Simulation summary

Sr3BaSSe3 in No. 47 by r²SCAN+D3(BJ)-ATM → mean clamped-ion dielectric constant 4.651, long-wavelength index of refraction (isotropic average) 2.156
TiPd2 in I4/mmm, +2% uniaxial strain along [100] by HSE06 → computed Eg 0.00 eV
InKMg2S4 in No. 121 by MACE-MPA-0 (machine-learned potential) → bulk modulus B0 34 GPa
Ga3AlAs2Bi2 in No. 25 by r2SCAN (remark: metallic, and in good metals electrons carry most of the heat; the lattice part leaves out scattering by electrons, so may be too high) → lowest q = 0 optical phonon frequency ν_opt (minus sign if imaginary) 38.11 cm⁻¹, directionally averaged lattice thermal conductivity κL at 300 K 14.24 W/(m·K), directionally averaged lattice thermal conductivity at 300 K without isotope scattering 14.35 W/(m·K)
Ni5Nb in No. 216 by PBEsol → average DOS within approximately ±0.2 eV of the Fermi level 0.773 states/eV per atom, polycrystalline shear modulus in the Voigt-Reuss-Hill approximation 116.0 GPa, Young's modulus (Voigt–Reuss–Hill average) 299.4 GPa, C11 376.3 GPa, C12 169.4 GPa, C44 125.2 GPa
PbRbI3 in No. 140 by HSE06 (remark: without LO-TO splitting) → highest Γ-point phonon frequency 113 cm⁻¹
PbCaAg2Cl6 in No. 146 by revTPSS (remark: doubtful: it includes the strain energy of another functional's geometry) → enthalpy of formation -1.21 eV per atom
TiHfTe4 in No. 10, at 6 GPa by HSE06+D3(BJ) (remark: without LO-TO splitting) → highest Γ-point phonon frequency 307 cm⁻¹
wurtzite CdTe in No. 186, under biaxial strain of +3% in the (11-20) plane, other dimensions fixed by HSE06 (remark: without LO-TO splitting) → highest Γ-point phonon frequency 125 cm⁻¹ [lab value: unstrained CdTe (F-43m): highest zone-centre phonon = 141 cm⁻¹ (Raman scattering)]
InCuZr in No. 186 by LDA → computed Eg 0.00 eV
Co5Fe4 in No. 139, at the lattice parameters of Fe4Pd5 by HSE06 (remark: doubtful: it relaxed to a cell whose proportions differ from the given one's by over 8%) → computed Eg 0.00 eV
RuNiAgAl2 in I4mm, +2.25% biaxial strain in the (001) plane by PET-OMat-S (machine-learned potential) → volume per atom 14.2 Å3/atom
BaGaAlSe4 in P4/nbm, -1.5% biaxial strain in the (001) plane by HSE06 → lattice parameter along the a axis 7.998 Å, c-axis lattice parameter 6.274 Å, crystallographic density Dx 4.551 g/cm^3, average nearest-neighbour interatomic distance 2.542 Å, shortest center-to-vertex distance in the Al coordination polyhedron 2.399 Å, d_max from Al to its first coordination shell 2.399 Å
SnCu2BeSeS3 in No. 1, at 5 GPa by HSE06 → d_max from S to its first coordination shell 2.400 Å, volume change -5.735 %
IrLiCs2Cl6 in No. 164 by HSE06 → computed Eg (direct) 3.642 eV
AlB2P2As in No. 119 by r2SCAN (remark: without LO-TO splitting) → highest Γ-point phonon frequency 703 cm⁻¹